DFT results

A neutral Pu vacancy in PuPt2 in Fd-3m, #227 (24-atom simulation cell) was studied in GAM, where its electronic DOS in a window of about ±0.4 eV centered on the Fermi energy equals 2.266 states/eV per atom, its spin polarization near EF equals 76.39 %, its net spin magnetic moment per cell equals 39.22 Bohr magnetons and its largest on-site spin moment equals 5.498 Bohr magnetons. Within HSE12, a 2D sheet of LiSnBr3 in Cmc2_1, #36 (layer count 1) is found to have a computed lowest direct bandgap of 4.065 eV. The (11-20) surface of Ta2NbSiC4 in P3m1, #156 (film thickness 4.9 Å) was studied in PBEsol, where its electronic DOS in a window of about ±0.2 eV centered on the Fermi energy equals 0.223 states/eV per atom. Within r²SCAN+SOC, Mg substituting for Ag in IrAgCu6 in P4/mmm (1 in 4) is found to have an electronic DOS in a window of about ±0.4 eV centered on the Fermi energy of 0.530 states/eV per atom. Within PBEsol, the (001) surface of MgZrTiO5 in C2/m, #12 (film thickness 10.2 Å) is found to have an IP of 5.76 eV. Within r2SCAN, the (10-10) surface of TaFeB in P-62m, #189 (film thickness 10.2 Å) (remark: doubtful: it includes the strain energy of another functional's geometry) is found to have an E_surf of 3.61 J/m2. Within rVV10, a sheet of Pd2GeO6 in C2/m (1 layer) is found to have an IP of 8.10 eV. GaP in P4_2/mnm, #136 was studied in HSE06, where its volume equals 21.5 Å^3/atom. Experiment gives GaP (F-43m) a volume of 20.24 Å³/atom (diffraction).